DFT results

Crystal	Symmetry	System	measured	Method	V/N [A^3/atom]
NbBe	Pm-3m	-	-	r2SCAN+rVV10	13.4
Sr2P2Se6	P21/c	-	volume 26.68 Å³/atom (diffraction)	r2SCAN+rVV10	26.7
Sr$_{16}$LaSc$_{7}$W$_{8}$O$_{48}$	P-1	-	-	r2SCAN+U	13.2
Mg$_{2}$SCl$_{2}$	P-3m1	-	-	r2SCAN+rVV10	20.3
Ta$_{2}$CH$_{2}$	P-3m1	-	-	r2SCAN	9.1
Na4SnSe4	P-421c	-	-	r2SCAN	26.9
Y$_{27}$AlB$_{53}$	P-6m2	NM calculation	-	r2SCAN	12.3
Sr$_{5}$Cr$_{5}$O$_{14}$	R-3m	-	-	r2SCAN+U	12.6
Hf2TaMn3	P63/mmc	-	-	r2SCAN+rVV10	16.4
Sc$_{2}$RuAl$_{3}$	P6$_{3}$/mmc	-	-	r2SCAN	17.2
Ba4As4Se11	Pnnm	-	-	r2SCAN+rVV10	28.8
zinc-blende AlAs	F-43m	-	volume 22.67 Å³/atom (diffraction)	HSE06	23.0